Relaxed structures from a DFT study of C on Zr's site in ZrSiO4 (I41/amd)

They can include metastable forms and reference structures, such as a clean host or a free molecule. Learned potentials proposed many of the starting structures, and made any amorphous part.

A periodic cell (CO64Si16Zr15, charge +1, net moment 1 μB), relaxed in DD-RSH-CAM with forces of up to 0.10 eV/Å left:
96
Lattice="6.6226 -6.6226 5.988 6.6226 6.6226 5.988 -6.6226 -6.6226 5.988" pbc="T T T"
O -1.232 -1.615 2.662
O 1.169 -1.624 2.674
Zr 3.345 1.637 3.746
Si -0.042 -1.616 3.756
O 3.255 -2.867 4.143
O 3.284 -0.451 4.134
O -0.097 -2.833 4.818
O -0.09 -0.383 4.791
Si 3.235 -1.654 5.239
Zr -0.007 -4.969 5.286
O 2.113 1.644 5.649
O -2.116 -4.97 5.666
O 2.132 -4.979 5.667
O -4.547 -4.945 5.656
O 4.573 -4.931 5.676
O 4.553 1.608 5.693
O 1.946 -1.63 6.212
O 4.371 -1.679 6.338
Si -3.32 -4.973 6.741
Si 3.341 -4.966 6.744
Zr -0.006 -1.645 6.731
Si 3.315 1.644 6.736
Zr 6.638 4.936 6.775
O 6.915 -3.503 6.978
O 6.643 -6.017 7.112
O -0.015 -3.765 7.125
O 0 -6.18 7.201
O 6.682 0.456 7.25
O 6.613 2.904 7.189
O -3.314 -6.182 7.812
O 3.348 -6.175 7.825
O -3.341 -3.767 7.825
O 3.3 -3.77 7.823
O 3.294 0.458 7.835
O 3.314 2.865 7.795
Zr 3.305 -8.286 8.206
Si 0.005 -4.94 8.233
Si 6.694 -4.877 8.225
Zr 3.457 -1.665 8.182
Zr -3.318 -8.289 8.252
Si 6.619 1.769 8.311
O 1.214 -8.317 8.644
O 1.233 -1.682 8.62
O -1.209 -8.367 8.73
O -1.187 -1.686 8.653
O 5.332 -1.641 8.868
O 7.987 -1.65 8.878
O 5.448 -4.781 9.208
O -1.211 -4.905 9.294
O 1.223 -4.888 9.29
O 7.871 -4.879 9.283
O 5.396 1.664 9.321
O 7.829 1.716 9.346
Si 0.03 -8.134 9.706
Zr 3.29 -4.921 9.72
Si 0.046 -1.736 9.691
Si 6.649 -1.623 9.743
Zr 3.311 1.595 9.723
Zr 9.913 1.674 9.738
O 3.279 -9.53 10.125
O 3.189 -7.09 10.18
O 3.272 -2.899 10.212
O 10.031 -2.88 10.214
O 3.261 -0.428 10.213
O 10.041 -0.427 10.207
O 0.048 -6.905 10.647
O 0.024 -2.886 10.82
O 0.017 -0.519 10.791
O 0.199 -9.441 10.924
O 6.647 -2.836 10.861
O 6.644 -0.417 10.862
Zr -0.027 -11.823 11.102
Si 3.261 -8.335 11.168
Zr 0 -4.968 11.182
Zr 6.623 -4.915 11.235
Si 3.305 -1.664 11.246
Si 9.98 -1.651 11.26
O 4.498 -4.99 11.624
O 2.058 -5.006 11.696
C 0.784 -9.366 12.077
O 1.817 -8.65 12.209
O 2.092 -1.657 12.337
O 4.513 -1.658 12.336
O 8.76 -1.644 12.317
O 11.184 -1.64 12.335
O 4.288 -8.272 12.365
Si 3.302 -4.998 12.729
Zr 6.622 -1.653 12.7
O 6.587 -6.17 13.129
O 6.621 -3.759 13.135
O 3.261 -6.2 13.818
O 3.322 -3.784 13.802
Si 6.611 -4.968 14.191
Zr 3.296 -8.295 14.369
O 5.417 -4.968 15.294
O 7.802 -4.988 15.291

A periodic cell (CO64Si16Zr15), relaxed in DD-RSH-CAM with forces of up to 0.14 eV/Å left:
96
Lattice="6.6226 -6.6226 5.988 6.6226 6.6226 5.988 -6.6226 -6.6226 5.988" pbc="T T T"
O -1.242 -1.58 2.678
O 1.175 -1.588 2.689
Zr 3.37 1.645 3.75
Si -0.043 -1.607 3.76
O 3.247 -2.864 4.143
O 3.29 -0.451 4.138
O -0.1 -2.82 4.826
O -0.093 -0.378 4.798
Si 3.232 -1.654 5.24
Zr -0.008 -4.966 5.262
O -2.117 -4.965 5.669
O 2.134 -4.976 5.666
O -4.547 -4.942 5.656
O 4.573 -4.932 5.675
O 2.087 1.642 5.664
O 4.501 1.652 5.658
O 1.944 -1.624 6.212
O 4.369 -1.696 6.336
Si -3.322 -4.971 6.742
Si 3.342 -4.964 6.743
Zr -0.004 -1.658 6.745
Si 3.302 1.648 6.736
Zr 6.638 4.915 6.779
O 6.914 -3.495 6.982
O 6.644 -6.011 7.109
O -0.017 -3.773 7.129
O 6.654 0.588 7.13
O 0.001 -6.195 7.2
O 6.606 2.983 7.278
O -3.317 -6.183 7.807
O 3.349 -6.176 7.819
O -3.345 -3.758 7.819
O 3.304 -3.765 7.818
O 3.291 0.459 7.831
O 3.315 2.866 7.799
Zr 3.31 -8.28 8.207
Si 0.004 -4.956 8.243
Si 6.696 -4.875 8.225
Zr 3.466 -1.661 8.184
Zr -3.325 -8.283 8.251
Si 6.621 1.688 8.256
O 1.217 -8.341 8.635
O 1.231 -1.708 8.63
O -1.213 -8.389 8.725
O -1.192 -1.712 8.665
O 5.332 -1.661 8.868
O 7.985 -1.652 8.87
O 5.449 -4.779 9.205
O -1.225 -4.925 9.281
O 1.239 -4.906 9.273
O 7.876 -4.877 9.279
O 5.413 1.659 9.344
O 7.818 1.695 9.359
Si 0.031 -8.156 9.693
Zr 3.265 -4.907 9.728
Si 0.044 -1.778 9.707
Si 6.65 -1.625 9.736
Zr 3.342 1.597 9.72
Zr 9.888 1.677 9.727
O 3.283 -9.529 10.129
O 3.185 -7.088 10.182
O 3.282 -2.881 10.203
O 10.02 -2.868 10.21
O 3.264 -0.421 10.214
O 10.038 -0.423 10.206
O 0.056 -6.929 10.623
O 0.023 -2.912 10.848
O 0.015 -0.532 10.781
O 0.201 -9.455 10.922
O 6.653 -2.836 10.858
O 6.642 -0.425 10.857
Zr -0.025 -11.838 11.092
Si 3.257 -8.332 11.168
Zr 6.624 -4.918 11.235
Si 3.308 -1.657 11.246
Zr 0.006 -5.046 11.322
Si 9.977 -1.645 11.26
O 2.123 -4.953 11.647
O 4.531 -4.99 11.636
C 0.784 -9.368 12.075
O 1.815 -8.651 12.204
O 4.516 -1.658 12.334
O 2.099 -1.647 12.339
O 8.756 -1.642 12.315
O 11.177 -1.63 12.337
O 4.286 -8.268 12.366
Si 3.32 -4.988 12.724
Zr 6.619 -1.653 12.697
O 6.586 -6.185 13.144
O 6.622 -3.764 13.138
O 3.277 -6.194 13.81
O 3.321 -3.777 13.804
Si 6.612 -4.975 14.193
Zr 3.29 -8.288 14.367
O 5.416 -4.968 15.294
O 7.807 -4.99 15.289

A periodic cell (CO64Si16Zr15, charge -1, net moment 1 μB), relaxed in DD-RSH-CAM with forces of up to 0.14 eV/Å left:
96
Lattice="6.6226 -6.6226 5.988 6.6226 6.6226 5.988 -6.6226 -6.6226 5.988" pbc="T T T"
O -1.173 -1.574 2.692
O 1.251 -1.564 2.679
Zr 3.351 1.704 3.74
Si 0.05 -1.595 3.756
O 3.322 -2.908 4.129
O 3.455 -0.482 4.21
O 0.1 -2.813 4.817
O 0.098 -0.369 4.8
Si 3.413 -1.738 5.214
Zr 0.002 -4.95 5.256
O 4.5 -4.989 5.636
O 2.096 1.638 5.645
O -2.129 -4.971 5.673
O 2.093 -4.96 5.676
O -4.562 -4.926 5.68
O 4.501 1.679 5.659
C 6.001 -2.516 6.201
O 4.727 -2.05 6.256
O 2.306 -1.648 6.363
Si -3.338 -4.958 6.749
Si 3.304 -4.975 6.74
Zr 0.036 -1.641 6.745
Si 3.304 1.64 6.735
Zr 6.622 4.97 6.768
O 6.321 -3.65 6.935
O 6.611 -6.04 7.128
O 0.016 -3.756 7.132
O 6.595 0.62 7.125
O -0.001 -6.176 7.202
O 6.639 3.017 7.277
O -3.338 -6.169 7.828
O 3.303 -6.184 7.81
O -3.295 -3.76 7.823
O 3.325 -3.771 7.825
O 3.341 0.434 7.819
O 3.298 2.85 7.814
Zr -3.297 -8.278 8.229
Si -0.003 -4.938 8.247
Si 6.548 -4.824 8.189
Zr 3.329 -8.279 8.258
Zr 3.369 -1.671 8.341
Si 6.622 1.721 8.25
O -1.198 -8.325 8.638
O -1.21 -1.675 8.636
O 1.221 -8.373 8.72
O 1.213 -1.68 8.669
O 5.285 -1.654 8.87
O 7.931 -1.656 8.873
O 7.794 -4.777 9.206
O -1.238 -4.885 9.276
O 1.23 -4.898 9.28
O 5.377 -4.866 9.276
O 7.829 1.676 9.338
O 5.421 1.712 9.352
Si -0.015 -8.177 9.729
Zr 3.267 -4.967 9.734
Si -0.023 -1.72 9.719
Si 6.614 -1.616 9.742
Zr 9.906 1.608 9.721
Zr 3.344 1.679 9.736
O 3.387 -9.481 10.135
O 3.345 -7.064 10.132
O 3.246 -2.859 10.201
O 9.973 -2.884 10.206
O 3.236 -0.414 10.197
O 9.972 -0.427 10.203
O -0.032 -6.892 10.596
O -0.008 -2.872 10.847
O -0.009 -0.477 10.789
O -0.209 -9.421 10.902
O 6.607 -2.823 10.864
O 6.612 -0.412 10.857
Zr -0.013 -11.729 11.146
Si 3.411 -8.269 11.231
Zr 6.624 -4.907 11.213
Si 9.942 -1.655 11.244
Zr -0.001 -5.027 11.314
Si 3.286 -1.636 11.253
O 2.129 -4.957 11.643
O 4.542 -4.974 11.652
O 4.7 -8.239 12.201
O 2.28 -8.308 12.33
O 8.734 -1.653 12.332
O 2.088 -1.619 12.332
O 4.503 -1.634 12.315
O 11.146 -1.638 12.34
Si 3.326 -4.966 12.722
Zr 6.629 -1.641 12.718
O 6.627 -3.754 13.138
O 6.67 -6.169 13.15
O 3.335 -6.155 13.816
O 3.315 -3.746 13.78
Zr 3.176 -8.278 14.176
Si 6.634 -4.959 14.204
O 5.429 -4.974 15.288
O 7.824 -4.933 15.308

A periodic cell (CO64Si16Zr15, charge -2), relaxed in DD-RSH-CAM with forces of up to 0.19 eV/Å left:
96
Lattice="6.6226 -6.6226 5.988 6.6226 6.6226 5.988 -6.6226 -6.6226 5.988" pbc="T T T"
O -1.21 -1.564 2.661
O 1.21 -1.564 2.662
Si 0 -1.615 3.735
Zr 3.365 1.674 3.752
O 3.278 -2.859 4.139
O 3.316 -0.441 4.152
O -0.001 -2.853 4.771
O -0.001 -0.391 4.781
Zr 0 -4.961 5.246
Si 3.259 -1.655 5.242
O -2.121 -4.957 5.665
O 2.121 -4.957 5.665
O -4.552 -4.923 5.664
O 4.552 -4.924 5.664
O 2.097 1.654 5.681
O 4.51 1.661 5.654
O 1.986 -1.636 6.236
O 4.361 -1.697 6.376
Si -3.333 -4.959 6.734
Si 3.333 -4.958 6.734
Zr 0 -1.675 6.745
Si 3.319 1.657 6.74
Zr 6.623 4.955 6.72
O 6.623 -6.023 7.101
O 0 -3.783 7.13
C 6.631 -2.386 7.144
O 6.623 0.62 7.131
O 0 -6.181 7.171
O 6.628 -3.554 7.344
O 6.622 3.027 7.29
O -3.328 -6.174 7.798
O 3.328 -6.174 7.798
O -3.317 -3.773 7.828
O 3.317 -3.773 7.828
O 3.316 0.467 7.829
O 3.33 2.872 7.808
Zr -3.301 -8.266 8.235
Zr 3.301 -8.266 8.234
Si 0 -4.969 8.238
Zr 3.39 -1.651 8.194
Si 6.623 1.729 8.245
Si 6.624 -5.05 8.335
O -1.21 -8.32 8.625
O 1.21 -8.32 8.626
O -1.214 -1.692 8.65
O 1.214 -1.692 8.649
O 5.316 -1.719 8.883
O 7.923 -1.725 8.877
O -1.232 -4.942 9.271
O 1.232 -4.942 9.271
O 5.399 -4.94 9.318
O 7.847 -4.943 9.319
O 5.418 1.674 9.344
O 7.827 1.675 9.343
Si 0 -8.327 9.741
Zr 3.258 -4.948 9.74
Si 0 -1.722 9.722
Zr 3.335 1.658 9.725
Zr 9.911 1.658 9.725
Si 6.622 -1.651 9.789
O 3.345 -9.481 10.127
O 3.307 -7.064 10.141
O 3.265 -2.882 10.191
O 9.978 -2.882 10.191
O 3.287 -0.414 10.185
O 9.955 -0.415 10.183
O 0 -9.67 10.606
O 0 -6.99 10.582
O 0 -2.897 10.835
O 0 -0.479 10.778
O 6.623 -2.866 10.89
O 6.625 -0.429 10.859
Zr 0 -11.621 11.067
Si 3.364 -8.278 11.23
Si 3.3 -1.648 11.224
Si 9.944 -1.648 11.224
Zr 0 -5.144 11.284
Zr 6.623 -4.955 11.282
O 2.113 -4.962 11.641
O 4.525 -4.968 11.668
O 4.636 -8.259 12.227
O 4.511 -1.651 12.302
O 8.735 -1.652 12.303
O 2.099 -1.628 12.313
O 11.146 -1.627 12.311
O 2.261 -8.321 12.364
Si 3.304 -4.966 12.727
Zr 6.623 -1.657 12.753
O 6.623 -6.188 13.117
O 6.623 -3.784 13.167
O 3.307 -6.156 13.816
O 3.293 -3.752 13.796
Zr 3.234 -8.274 14.182
Si 6.623 -5.008 14.202
O 5.401 -5.058 15.252
O 7.844 -5.057 15.252

A periodic cell (CO64Si16Zr15, charge -3, net moment 1 μB), relaxed in DD-RSH-CAM with forces of up to 0.16 eV/Å left:
96
Lattice="6.6226 -6.6226 5.988 6.6226 6.6226 5.988 -6.6226 -6.6226 5.988" pbc="T T T"
O -1.217 -1.707 2.673
O 1.218 -1.707 2.673
Si 0 -1.662 3.734
Zr 3.306 1.649 3.734
O 3.332 -2.879 4.144
O 3.306 -0.462 4.138
O 0.001 -2.897 4.774
O 0.001 -0.432 4.774
Zr 0 -4.982 5.246
Si 3.283 -1.667 5.237
O -4.51 -4.979 5.647
O 4.51 -4.979 5.647
O -2.101 -4.991 5.656
O 2.102 -4.991 5.656
O 2.129 1.634 5.657
O 4.564 1.586 5.67
O 1.99 -1.684 6.207
O 4.376 -1.641 6.38
Si -3.311 -4.991 6.726
Si 3.311 -4.991 6.725
Zr 0 -1.639 6.716
Si 3.34 1.631 6.727
Zr 6.623 5.002 6.704
O 0.001 -6.173 7.122
O 6.623 -3.898 7.114
O 0.001 -3.766 7.112
O 6.622 2.886 7.121
O 6.623 -6.296 7.261
O 6.62 0.52 7.251
C 6.625 -0.636 7.725
O -3.324 -6.201 7.793
O 3.323 -6.201 7.793
O -3.28 -3.805 7.814
O 3.28 -3.805 7.814
O 3.337 0.451 7.827
O 3.333 2.855 7.78
Zr -3.299 -8.296 8.221
Zr 3.3 -8.296 8.222
Si 0 -4.962 8.186
Si 6.623 -5.009 8.233
Zr 3.376 -1.7 8.184
Si 6.622 1.86 8.316
O -1.212 -8.256 8.585
O 1.213 -8.256 8.585
O -1.206 -1.634 8.622
O 1.207 -1.634 8.622
O 5.145 -1.887 9.025
O 8.104 -1.891 9.029
O -1.217 -4.928 9.243
O 1.218 -4.928 9.242
O 5.412 -4.981 9.323
O 7.833 -4.981 9.324
O 5.396 1.714 9.311
O 7.849 1.713 9.31
Si 6.624 -1.641 9.617
Si 0 -8.251 9.695
Zr 3.317 -4.974 9.723
Si 0 -1.621 9.704
Zr 3.261 1.627 9.726
Zr 9.984 1.627 9.725
O 3.291 -9.502 10.132
O 3.317 -7.084 10.126
O 3.14 -2.952 10.228
O 10.109 -2.952 10.229
O 3.236 -0.444 10.179
O 10.01 -0.444 10.179
O 0 -9.584 10.547
O 0 -6.928 10.584
O 0 -2.858 10.755
O 6.622 -2.859 10.835
O 0 -0.429 10.804
O 6.624 -0.429 10.762
Zr 0 -5.003 11.081
Si 3.34 -8.29 11.225
Zr 6.622 -4.928 11.212
Si 3.278 -1.684 11.207
Si 9.968 -1.684 11.207
Zr 0.001 -11.416 11.277
O 4.494 -4.989 11.646
O 2.058 -5.036 11.658
O 4.634 -8.307 12.195
O 2.096 -1.656 12.32
O 4.502 -1.674 12.267
O 8.744 -1.675 12.267
O 11.15 -1.655 12.321
O 2.247 -8.263 12.368
Si 3.283 -4.992 12.715
Zr 6.622 -1.674 12.65
O 6.623 -6.155 13.105
O 6.623 -3.757 13.138
O 3.285 -6.173 13.815
O 3.29 -3.767 13.768
Zr 3.249 -8.323 14.171
Si 6.623 -4.969 14.208
O 5.389 -5.003 15.238
O 7.856 -5.003 15.238

A periodic cell (CO64Si16Zr15, charge -4), relaxed in DD-RSH-CAM with forces of up to 0.34 eV/Å left:
96
Lattice="6.6226 -6.6226 5.988 6.6226 6.6226 5.988 -6.6226 -6.6226 5.988" pbc="T T T"
O -1.219 -1.699 2.677
O 1.219 -1.7 2.676
Si 0 -1.651 3.738
Zr 3.314 1.652 3.74
O 3.314 -2.884 4.132
O 3.299 -0.463 4.134
O 0 -2.885 4.78
O 0.001 -0.413 4.764
Si 3.264 -1.675 5.223
Zr 0.001 -4.971 5.261
O -4.511 -4.969 5.649
O 4.512 -4.97 5.65
O -2.104 -4.985 5.664
O 2.104 -4.985 5.664
O 2.126 1.645 5.655
O 4.553 1.575 5.671
O 1.968 -1.675 6.184
O 4.347 -1.676 6.366
Si -3.314 -4.99 6.728
Si 3.315 -4.99 6.728
Zr 0.002 -1.622 6.725
Si 3.334 1.629 6.728
Zr 6.622 4.975 6.71
O 0 -6.169 7.137
O 6.623 -3.914 7.104
O 0 -3.763 7.134
O 6.622 2.888 7.155
O 6.623 -6.309 7.267
O 6.62 0.528 7.252
C 6.625 -0.726 7.709
O -3.328 -6.203 7.79
O 3.328 -6.204 7.79
O -3.275 -3.811 7.821
O 3.276 -3.81 7.821
O 3.328 0.448 7.826
O 3.332 2.853 7.778
Zr -3.296 -8.297 8.216
Zr 3.296 -8.297 8.213
Si 0 -4.963 8.206
Si 6.623 -5.015 8.229
Zr 3.377 -1.702 8.171
Si 6.622 1.794 8.31
O -1.216 -8.262 8.583
O 1.217 -8.263 8.584
O -1.206 -1.64 8.63
O 1.207 -1.64 8.632
O 5.093 -1.862 9.061
O 8.156 -1.865 9.066
O 5.408 -4.973 9.315
O 7.837 -4.973 9.315
O -1.22 -4.941 9.259
O 1.22 -4.94 9.26
O 5.399 1.709 9.331
O 7.846 1.709 9.33
Si 6.624 -1.459 9.468
Si 0 -8.264 9.686
Zr 3.309 -4.971 9.724
Si 0 -1.635 9.714
Zr 3.27 1.621 9.726
Zr 9.975 1.621 9.729
O 3.311 -9.506 10.12
O 3.323 -7.086 10.122
O 3.121 -2.957 10.239
O 10.128 -2.958 10.239
O 3.213 -0.432 10.195
O 10.034 -0.432 10.195
O 0 -9.604 10.528
O 0.001 -6.942 10.573
O 0 -2.87 10.771
O 6.621 -2.825 10.814
O 0.001 -0.437 10.808
O 6.622 -0.409 10.796
Zr -0.001 -5.044 11.139
Si 3.361 -8.297 11.212
Zr 6.624 -4.862 11.196
Si 3.271 -1.684 11.204
Si 9.975 -1.684 11.203
Zr -0.001 -11.43 11.277
O 4.497 -4.979 11.643
O 2.07 -5.047 11.659
O 4.657 -8.296 12.172
O 2.096 -1.66 12.327
O 4.494 -1.675 12.262
O 8.751 -1.676 12.26
O 11.149 -1.659 12.327
O 2.278 -8.301 12.355
Zr 6.624 -1.668 12.604
Si 3.289 -4.994 12.716
O 6.623 -6.146 13.106
O 6.622 -3.748 13.138
O 3.294 -6.174 13.814
O 3.291 -3.77 13.766
Zr 3.247 -8.325 14.161
Si 6.623 -4.965 14.206
O 5.386 -5.001 15.234
O 7.859 -5 15.235

A periodic cell (CO64Si16Zr15, charge +1, net moment 1 μB), relaxed in DD-RSH-CAM with forces of up to 0.19 eV/Å left:
96
Lattice="6.6226 -6.6226 5.988 6.6226 6.6226 5.988 -6.6226 -6.6226 5.988" pbc="T T T"
O -1.238 -1.58 2.688
O 1.187 -1.585 2.695
Zr 3.374 1.673 3.748
Si -0.033 -1.608 3.762
O 3.221 -2.879 4.153
O 3.29 -0.436 4.16
O -0.062 -2.814 4.84
O -0.06 -0.39 4.816
Si 3.155 -1.655 5.18
Zr 0 -4.97 5.262
O -2.117 -4.97 5.664
O 2.139 -4.979 5.668
O -4.539 -4.946 5.651
O 4.579 -4.915 5.666
O 2.09 1.639 5.67
O 4.503 1.647 5.657
O 4.491 -1.734 6.217
O 2.032 -1.629 6.303
Si -3.318 -4.974 6.742
Si 3.351 -4.948 6.738
Zr -0.032 -1.66 6.75
Si 3.307 1.64 6.737
Zr 6.624 4.917 6.792
O 6.923 -3.493 6.979
O 6.646 -6.01 7.108
O -0.01 -3.767 7.131
O 6.634 0.582 7.127
O 0 -6.193 7.194
O 6.616 2.98 7.28
O -3.31 -6.186 7.81
O 3.354 -6.145 7.831
O -3.342 -3.759 7.818
O 3.357 -3.701 7.767
O 3.333 0.419 7.806
O 3.312 2.847 7.813
Zr -3.323 -8.286 8.23
Zr 3.309 -8.277 8.208
Si 0.012 -4.955 8.241
Si 6.7 -4.88 8.229
Zr 3.374 -1.653 8.327
Si 6.62 1.682 8.256
O 1.216 -8.33 8.63
O -1.219 -8.394 8.726
O -1.204 -1.715 8.657
O 1.206 -1.707 8.656
O 5.298 -1.657 8.85
O 7.961 -1.652 8.862
O 5.45 -4.78 9.208
O -1.216 -4.922 9.282
O 1.257 -4.9 9.261
O 7.88 -4.876 9.282
O 5.414 1.665 9.347
O 7.822 1.679 9.356
Si 0.031 -8.155 9.689
Zr 3.277 -4.931 9.728
Si 0.008 -1.78 9.724
Si 6.623 -1.625 9.725
Zr 3.351 1.619 9.722
Zr 9.887 1.648 9.722
O 3.288 -9.524 10.125
O 3.19 -7.086 10.18
O 3.257 -2.872 10.196
O 10.012 -2.865 10.208
O 3.24 -0.439 10.205
O 10.033 -0.427 10.202
O 0.035 -6.933 10.63
O 6.632 -2.834 10.85
O -0.008 -0.537 10.792
O 0.225 -9.458 10.914
O 0.002 -2.915 10.859
O 6.621 -0.428 10.851
Zr -0.018 -11.84 11.092
Si 3.268 -8.33 11.168
Zr 6.632 -4.915 11.233
Zr 0.01 -5.041 11.322
Si 3.293 -1.66 11.262
Si 9.969 -1.645 11.261
O 2.127 -4.957 11.642
O 4.529 -4.99 11.629
C 0.803 -9.372 12.071
O 1.835 -8.652 12.205
O 4.505 -1.661 12.334
O 2.091 -1.649 12.348
O 8.752 -1.64 12.318
O 11.162 -1.631 12.347
O 4.304 -8.269 12.361
Si 3.322 -4.991 12.722
Zr 6.625 -1.653 12.69
O 6.592 -6.194 13.146
O 6.625 -3.768 13.134
O 3.276 -6.2 13.806
O 3.325 -3.78 13.803
Si 6.618 -4.978 14.192
Zr 3.266 -8.29 14.36
O 5.421 -4.969 15.292
O 7.818 -5.005 15.284

A periodic cell (CO64Si16Zr15), relaxed in HSE06 with forces of up to 0.12 eV/Å left:
96
Lattice="6.6226 -6.6226 5.988 6.6226 6.6226 5.988 -6.6226 -6.6226 5.988" pbc="T T T"
O -1.186 -1.595 2.689
O 1.247 -1.585 2.679
Zr 3.352 1.713 3.738
Si 0.039 -1.612 3.76
O 3.343 -2.905 4.147
O 3.442 -0.451 4.196
O 0.092 -2.834 4.825
O 0.088 -0.378 4.801
Si 3.363 -1.699 5.187
Zr 0.007 -4.968 5.258
O 2.084 1.632 5.645
O -2.124 -4.981 5.665
O 2.114 -4.965 5.666
O -4.58 -4.92 5.677
O 4.561 -4.934 5.66
O 4.506 1.676 5.659
C 5.849 -2.734 6.108
O 4.813 -2.005 6.233
O 2.314 -1.642 6.377
Si -3.339 -4.963 6.743
Si 3.325 -4.968 6.742
Zr 0.008 -1.658 6.742
Si 3.302 1.636 6.734
Zr 6.608 4.92 6.778
O 6.347 -3.481 7.016
O 6.605 -6.025 7.109
O 0.017 -3.768 7.129
O 6.587 0.547 7.127
O 0.003 -6.204 7.205
O 6.641 2.97 7.268
O -3.35 -6.183 7.819
O 3.316 -6.188 7.809
O -3.292 -3.757 7.816
O 3.346 -3.747 7.818
O 3.346 0.421 7.819
O 3.299 2.854 7.815
Zr -3.308 -8.278 8.208
Si -0.003 -4.956 8.248
Si 6.557 -4.873 8.221
Si 6.625 1.664 8.247
Zr 3.324 -8.284 8.252
Zr 3.326 -1.662 8.371
O -1.22 -8.352 8.639
O -1.242 -1.708 8.627
O 1.221 -8.402 8.723
O 1.194 -1.714 8.662
O 7.92 -1.657 8.856
O 5.255 -1.641 8.858
O 7.812 -4.777 9.205
O -1.243 -4.907 9.281
O 1.233 -4.923 9.286
O 5.369 -4.88 9.279
O 7.84 1.651 9.338
O 5.421 1.688 9.353
Si -0.026 -8.165 9.699
Zr 3.259 -4.976 9.742
Si -0.048 -1.782 9.706
Si 6.597 -1.621 9.726
Zr 9.908 1.603 9.718
Zr 3.357 1.676 9.728
O 3.373 -9.494 10.135
O 3.322 -7.067 10.129
O 3.228 -2.875 10.208
O 9.963 -2.885 10.196
O 3.199 -0.412 10.204
O 9.988 -0.412 10.209
O -0.052 -6.929 10.629
O 6.59 -2.841 10.847
O -0.018 -0.528 10.779
O -0.189 -9.462 10.932
O -0.025 -2.919 10.852
O 6.605 -0.418 10.853
Zr 0.027 -11.831 11.097
Si 3.367 -8.277 11.235
Zr 6.621 -4.917 11.226
Si 9.938 -1.655 11.242
Zr -0.005 -5.045 11.325
Si 3.269 -1.643 11.257
O 2.114 -4.97 11.649
O 4.543 -4.98 11.649
O 4.663 -8.245 12.212
O 2.212 -8.321 12.324
O 8.722 -1.655 12.33
O 2.063 -1.63 12.337
O 4.498 -1.637 12.313
O 11.152 -1.647 12.338
Si 3.322 -4.973 12.724
Zr 6.624 -1.655 12.695
O 6.659 -6.192 13.143
O 6.625 -3.757 13.131
O 3.338 -6.169 13.818
O 3.308 -3.746 13.789
Zr 3.167 -8.282 14.164
Si 6.633 -4.972 14.191
O 5.432 -4.98 15.289
O 7.838 -4.964 15.292

A periodic cell (CO64Si16Zr15, charge +4), relaxed in r2SCAN with forces of up to 0.40 eV/Å left:
96
Lattice="6.6226 -6.6226 5.988 6.6226 6.6226 5.988 -6.6226 -6.6226 5.988" pbc="T T T"
O 1.175 -1.654 2.64
O -1.248 -1.62 2.687
Si -0.019 -1.609 3.745
Zr 3.31 1.671 3.746
O 3.347 -2.854 4.135
O 3.291 -0.398 4.099
O 0.006 -2.878 4.77
O 0.001 -0.413 4.825
Si 3.303 -1.604 5.143
Zr 0.021 -4.987 5.308
O 2.127 -4.969 5.67
O -4.534 -4.924 5.668
O -2.079 -4.946 5.669
O 4.578 -4.909 5.687
O 4.577 1.64 5.678
O 2.115 1.672 5.668
O 4.612 -1.516 6.223
O 5.909 -0.899 6.181
O 2.199 -1.666 6.308
Si -3.302 -4.942 6.737
Zr 0.073 -1.635 6.698
Si 3.333 1.669 6.747
Zr 6.606 5.111 6.744
Si 3.345 -4.947 6.755
O -0.015 -6.169 7.142
O 6.613 -5.981 7.133
O 6.584 2.848 7.095
O 0.034 -3.714 7.153
O 6.983 -3.482 7.236
C 7.719 -2.434 7.351
O -3.313 -6.156 7.807
O -3.338 -3.703 7.825
O 3.33 -3.716 7.813
O 3.344 0.445 7.815
O 3.324 2.894 7.819
O 3.34 -6.163 7.855
Zr -3.321 -8.268 8.179
Si 0.002 -4.946 8.206
Zr 3.263 -8.268 8.261
Si 6.661 -4.892 8.302
Zr 3.347 -1.636 8.279
O 7.801 -1.816 8.517
Si 6.62 2.156 8.492
O -1.255 -8.266 8.612
O -1.12 -1.609 8.65
O 1.26 -1.607 8.621
O 1.177 -8.157 8.709
O 5.304 -1.634 8.749
O 1.194 -4.987 9.316
O -1.22 -4.897 9.278
O 7.864 -4.912 9.344
O 5.406 -4.825 9.291
O 5.383 1.683 9.317
O 7.88 1.699 9.293
Si -0.073 -8.391 9.704
Zr 3.305 -4.957 9.744
Si 6.511 -1.658 9.741
Si 0.095 -1.583 9.726
Zr 3.266 1.629 9.733
Zr 9.987 1.687 9.75
O 3.238 -9.523 10.175
O 3.207 -2.897 10.189
O 9.965 -2.84 10.184
O 3.253 -0.432 10.176
O 9.933 -0.427 10.181
O 3.146 -7.074 10.278
O -0.027 -9.622 10.668
O 6.749 -0.411 10.732
O -0.347 -7.08 10.838
O 6.669 -2.856 10.807
O 0.028 -2.795 10.798
O 0.038 -0.397 10.82
Zr 0.019 -11.555 11.131
Zr -0.027 -4.778 11.107
Si 3.27 -8.344 11.248
Si 3.279 -1.659 11.235
Zr 6.621 -4.934 11.263
Si 9.932 -1.633 11.282
O 4.465 -4.987 11.641
O 1.957 -5.059 11.731
O 2.065 -1.639 12.319
O 4.534 -1.645 12.262
O 11.171 -1.615 12.322
O 1.859 -8.553 12.432
O 4.432 -8.302 12.352
O 8.717 -1.642 12.354
Si 3.249 -5.008 12.733
Zr 6.615 -1.645 12.725
O 6.614 -6.19 13.106
O 6.618 -3.735 13.154
O 3.252 -6.246 13.801
O 3.294 -3.774 13.792
Si 6.617 -4.984 14.19
Zr 3.546 -8.239 14.357
O 5.393 -5.054 15.252
O 7.841 -5.025 15.25
